When trigonal InGaPAs [P3m1, no. 156] is calculated with PET-OMat-S (machine-learned potential), the volume per atom is 25 Å³/atom.
In the lab, TiN (Fm-3m) shows a volume of 9.51 Å³/atom (diffraction). When TiN [P63/mmc] is calculated with PBEsol, the volume per atom is 9 Å³/atom.
As measured, MoP (P-6m2) has a volume of 14.35 Å³/atom (diffraction). We ran PBEsol on hexagonal MoP and found that its volume per atom is 14 Å³/atom.
We ran MACE-MPA-0 (machine-learned potential) on Al4PSb3 [I-42m] and found that its volume per atom is 27 Å³/atom.
We ran PBE on hexagonal LiCuS [P63/mmc, no. 194] and found that its volume per atom is 15 Å³/atom.
We ran PBE+D3(BJ) on Ga3Te2Se [Cm] and found that its volume per atom is 28 Å³/atom.
We ran PBEsol on HfZr4N5 [I4/m] and found that its volume per atom is 12 Å³/atom.
When monoclinic Ta3Nb4VC2N6 [Cm, no. 8] is calculated with MACE-MPA-0 (machine-learned potential), the volume per atom is 11 Å³/atom.
We ran PBEsol on monoclinic HfMn3Fe3Ge6 [P2, no. 3] and found that its volume per atom is 13 Å³/atom.
We ran PET-OMAD-S (machine-learned potential) on rhombohedral Ga2SbBi [R3m, no. 160] and found that its volume per atom is 30 Å³/atom.
When cubic Cs2CaZnBr6 [Fm-3m, no. 225] is calculated with PBE+D3, the volume per atom is 34 Å³/atom.
When monoclinic TiGe2O6 [C2, no. 5] is calculated with PBEsol, the volume per atom is 14 Å³/atom.
We ran PBE on tetragonal SrCaZrTiO6 [I-4, no. 82] and found that its volume per atom is 13 Å³/atom.
When orthorhombic TiWSi4 [F222, no. 22] is calculated with LDA, the volume per atom is 13 Å³/atom.
Measurements on WO3 (P4/nmm) find a volume of 13.83 Å³/atom (diffraction). We ran PW91 on WO3 [P4/nmm] and found that its volume per atom is 14 Å³/atom.
We ran PET-OMat-S (machine-learned potential) on trigonal LuCoTeSe [P3m1, no. 156] (remark: doubtful: it relaxed to a cell whose proportions differ from the given one's by over 8%) and found that its volume per atom is 23 Å³/atom.
When tetragonal Pb2TeS [P4/mmm, no. 123] is calculated with PBE, the volume per atom is 32 Å³/atom.
We ran r2SCAN on MgZn4O5 [C2/m] and found that its volume per atom is 10 Å³/atom.
When monoclinic Ti3CN2 [C2/m, no. 12] is calculated with PBEsol, the volume per atom is 9 Å³/atom.
When rock-salt ScC is calculated with PBE, the volume per atom is 13 Å³/atom.
When rhombohedral GaAlPSb [R3m, no. 160] is calculated with SevenNet-l3i5 (machine-learned potential), the volume per atom is 25 Å³/atom.
When ZnTe (F-43m) is measured, the volume is 28.08 Å³/atom (diffraction). When ZnTe is calculated with Stillinger-Weber (force field), the volume per atom is 28 Å³/atom.
We ran r2SCAN on CaAg3 [Pm-3m] and found that its volume per atom is 21 Å³/atom.
When Si3Ge2C3 [Cmm2] is calculated with PET-OMat-S (machine-learned potential), the volume per atom is 14 Å³/atom.
We ran TPSS on KIn2Ga [F-43m] and found that its volume per atom is 27 Å³/atom.
When orthorhombic PdNiGe [Amm2, no. 38] is calculated with PBE, the volume per atom is 14 Å³/atom.
We ran rigid-ion Morse (force field) on rhombohedral Sc3AlO6 [R3, no. 146] and found that its volume per atom is 11 Å³/atom.
We ran PET-MAD-S 1.6 (machine-learned potential) on tetragonal Mg5Zn3O8 [I4/mmm, no. 139] and found that its volume per atom is 9 Å³/atom.
When cubic Al12Ag3Au [Im-3m, no. 229] is calculated with PBE, the volume per atom is 17 Å³/atom.
As measured, GeO2 (P42/mnm) has a volume of 9.26 Å³/atom (diffraction). We ran PBE on rutile GeO2 and found that its volume per atom is 10 Å³/atom.
Experiment gives AsI3 (R-3) a volume of 40.19 Å³/atom (diffraction). We ran LDA on rhombohedral AsI3 [R-3, no. 148] and found that its volume per atom is 35 Å³/atom.
When PtS2 (P-3m1) is measured, the volume is 18.26 Å³/atom (diffraction). We ran PBE+D3(BJ) on trigonal PtS2 [P-3m1, no. 164] and found that its volume per atom is 17 Å³/atom.